Formula & Symmetry & Case & Functional & Result & experiment \\
\hline
stannite-type Cu$_2$ZnGeSe$_4$ & - & +2.25% (110) biaxial strain & HSE06 hybrid DFT & calculated min. direct gap 0.719 eV; strain energy per atom 8.339 meV/atom; half-trace of the in-plane stress tensor (compression negative) 2.681 GPa & unstrained Cu2ZnGeSe4 (I-4): band gap 1.38 eV (powder, diffuse reflectance) \\
chalcopyrite MgSiP$_2$ & - & -1.5% uniaxial strain parallel to [110] & GGA-PBEsol & calculated min. direct gap 1.211 eV & unstrained MgSiP2 (chalcopyrite, I-42d): band gap 2.34 eV (UV-vis-NIR transmittance) \\
AgCdSbS4 & I-4 & on the lattice of AgCdPS4 & EV93 & calculated min. direct gap 1.571 eV & - \\
Tl3SeO4F & I4/mcm & - & HSE06@PBE & calculated min. direct gap 4.087 eV & - \\